First-principles data

[r²SCAN+rVV10] monoclinic MoTiSe3Te (P21/m), same cell size and shape as HfTiSe3Te: density of states within about 0.4 eV of the Fermi level = 0.371 states/eV per atom
[SevenNet-0 (machine-learned potential)] tetrataenite (NiFe): volume = 11.3 Å³ per atom [experiment: volume = 11.49 Å³/atom (diffraction)]